r2SCAN+rVV10 predicts that molybdenum ditelluride (space group P6$_{3}$mc) has an average volume per atom of 25.4 Å3/atom. Experiment gives MoTe2 (P63/mmc) a volume of 24.96 Å³/atom (diffraction). MACE-MPA-0 (machine-learned potential) predicts that MnAlB (space group Cmmm) has a heat of formation of -0.44 eV per atom. PBEsol+SOC predicts that Gd2C (space group R-3m) (-3% uniaxial strain along [0001]) has a density of states N(E) averaged over approximately E$_{F}$ ± 0.2 eV of 0.631 states/eV per atom, a largest local magnetic moment (spin contribution) of 6.951 μ_B and a max. abs. orbital moment on a single atom of 0.006 μ_B. DFT-r2SCAN predicts that MnNiSb$_{2}$ (space group P-3m1) (remark: not the ground state) has a density of states N(E) averaged over approximately E$_{F}$ ± 0.2 eV of 0.602 states/eV per atom, a Fermi velocity averaged over the Fermi surface of 4.933 10⁵ m/s, an electron spin polarization in an energy window around E$_{F}$ of -35.59 %, a G$_{Hill}$ of 38.81 GPa, a VRH Young's modulus of 100.2 GPa and an elastic constant C$_{11}$ of 125.3 GPa. MS2 predicts that InMnGaH6 (space group P312) has a magnetization M of 0.11 μB/atom. DFT-HSE06 predicts that zirconia (space group I4$_{1}$/amd) (at the lattice parameters of PbO$_{2}$) has a calculated band gap E$_{g}$ of 5.07 eV. When ZrO2 (phase not stated) is measured, the band gap is 5.8 eV (gate oxide). DFT-PBEsol gives Li$_{7}$Cu (space group Cmmm) a minimum optical phonon frequency ω$_{min}$ at the Γ point (imaginary modes negative) of 58.59 cm⁻¹. r2SCAN+rVV10 predicts that HfSiC$_{2}$ (space group Pmm2) has a heat of formation of 0.40 eV per atom.